Task: estimate the r²SCAN result for C at the O position (site 3 of 3) in monoclinic CaV₂O₆ (C2/m, no. 12) (substituted fraction x = 1/18) (remark: doubtful: differences from other cells or methods may come from unequal k-meshes, smearings or other settings).
Answer: largest local spin magnetic moment μ_spin 0.923 Bohr magnetons

Task: estimate the r²SCAN result for the (001) surface of UCrO4 (P21/c) (10.7 Å film) (remark: doubtful).
Answer: largest local spin magnetic moment μ_spin 2.839 Bohr magnetons

Q: What does r2SCAN+D4 give for a neutral H interstitial in Ba3Se2Po (P-3m1) (24-atom cell) (remark: doubtful: differences from other cells or methods may come from unequal k-meshes, smearings or other settings)?
A: The largest local spin magnetic moment μ_spin is 0.415 Bohr magnetons.

Task: estimate the GGA-PBEsol result for rhombohedral MnPtF₆ (R-3, no. 148) (remark: not the ground state).
Answer: largest local spin magnetic moment μ_spin 4.010 Bohr magnetons

Q: What does GGA-PBEsol give for triclinic Sc₅Cu₅O₁₃ (P1, no. 1)?
A: The largest local spin magnetic moment μ_spin is 0.319 Bohr magnetons.

Task: estimate the GGA-PBEsol result for orthorhombic CoPO₄ (Pnma, no. 62) (remark: not the ground state; doubtful: the moment doesn't fit the electron count, so bands are partly filled on this k-mesh).
Answer: largest local spin magnetic moment μ_spin 2.862 Bohr magnetons
In the lab, CoPO4 (Pnma) shows an ordered moment of 3.1 μB (for Co, neutron powder diffraction).

Q: What does HSE give for trigonal Ce₂O₂S (P-3m1, no. 164)?
A: The largest local spin magnetic moment μ_spin is 0.893 Bohr magnetons.

Q: What does DFT-LDA give for tetragonal RbMnCl₂Br (I4/mcm, no. 140)?
A: The largest local spin magnetic moment μ_spin is 4.650 Bohr magnetons.

Task: estimate the HSE06+D3(BJ) result for a sheet of V2Sn2S5Se3 (Cm) (2 layers) (remark: doubtful: the cells may be in different spin or electronic states, so their differences needn't come from the stated change).
Answer: largest local spin magnetic moment μ_spin 1.720 Bohr magnetons

Q: What does AM05 give for tetragonal K₄RhO₅ (I4, no. 79)?
A: The largest local spin magnetic moment μ_spin is 1.311 Bohr magnetons.

Task: estimate the AM05 result for orthorhombic AgCuF₃ (Pnma, no. 62).
Answer: largest local spin magnetic moment μ_spin 0.033 Bohr magnetons

Task: estimate the r²SCAN result for Na at the Mg position (5-fold site) in tetragonal Mg₃BN₃ (P4/mmm, no. 123) (substituted fraction x = 1/24).
Answer: largest local spin magnetic moment μ_spin 0.177 Bohr magnetons

Q: What does GGA-PBEsol give for tetragonal PrSF (P4/nmm, no. 129)?
A: The largest local spin magnetic moment μ_spin is 1.926 Bohr magnetons.

Task: estimate the HSE result for vanadium at the Sr position in scheelite-type SrMoO₄ (I4₁/a, no. 88) (substituted fraction x = 1/8) (remark: doubtful: two programs disagree under PBEsol).
Answer: largest local spin magnetic moment μ_spin 2.400 Bohr magnetons

Task: estimate the TASK result for a neutral Cu interstitial defect in orthorhombic LiBH₄ (Ama2, no. 40) (supercell of 48 atoms).
Answer: largest local spin magnetic moment μ_spin 0.164 Bohr magnetons

Task: estimate the optB88-vdW+U result for MnNiSe2O8 (P-3m1) (remark: not the ground state).
Answer: largest local spin magnetic moment μ_spin 4.694 Bohr magnetons

Task: estimate the HSE06+D3(BJ) result for monoclinic VSn₂TaSe₈ (P2/m, no. 10).
Answer: largest local spin magnetic moment μ_spin 1.850 Bohr magnetons

Q: What does GGA-PBEsol give for a (010)-oriented monoclinic Sr₂UCu₂S₅ surface (C2/m, no. 12) (5.9 Å thick layer)?
A: The largest local spin magnetic moment μ_spin is 2.127 Bohr magnetons.

Task: estimate the r2SCAN+rVV10 result for a (001)-oriented monoclinic NiV₂O₆ surface (C2/c, no. 15) (8.0 Å thick layer).
Answer: largest local spin magnetic moment μ_spin 1.675 Bohr magnetons

Task: estimate the sX-LDA result for Sr2CuCrO3S (P4/nmm).
Answer: largest local spin magnetic moment μ_spin 3.058 Bohr magnetons

Q: What does mBEEF give for triclinic Y₆Mn₂Al₂PS₁₃ (P1, no. 1) (remark: not the ground state)?
A: The largest local spin magnetic moment μ_spin is 4.213 Bohr magnetons.

Q: What does SOGGA give for Bi at the Sn position in orthorhombic SnAl₄O₇ (Pmn2₁, no. 31) (substituted fraction x = 1/4) (remark: doubtful: differences from other cells or methods may come from unequal k-meshes, smearings or other settings)?
A: The largest local spin magnetic moment μ_spin is 0.404 Bohr magnetons.

Q: What does HSE give for Bi at the Ge position in hexagonal Nb₂Mn₃Ge (P6₃/mmc, no. 194) (doped with 25% bismuth)?
A: The largest local spin magnetic moment μ_spin is 3.989 Bohr magnetons.

Q: What does HSE give for Ga substituting for Mo (site 2 of 2) in Mo3VSe8 (P-6m2) (1 in 9)?
A: The largest local spin magnetic moment μ_spin is 1.279 Bohr magnetons.